1. LiMnAs (P4/nmm): PBE electronic density of states near the Fermi level (within about 0.2 eV) 0.403 states/eV per atom, spin polarization P close to the Fermi level 11.30 %, maximum local spin moment 1.647 μ_B; vs experiment: LiMnAs (tetragonal, antiferromagnetic, P4/nmm): ordered moment = 3.72 μB (for Mn, 1.6 K, neutron powder diffraction)
2. LuTaO4 (Pmn21), on the lattice of ScTaO4: PBEsol (remark: doubtful) orientationally averaged effective hole mass (harmonic average) 2.517 m_e
3. TaNb2C3 (Immm): MACE-MPA-0 (machine-learned potential) G_VRH 193.4 GPa, VRH-averaged elastic modulus E 490.2 GPa
4. TaNb2Ru3 (P4/mmm), -1.2% biaxial strain in the (100) plane: PBE average volume per atom 15.8 Å³ per atom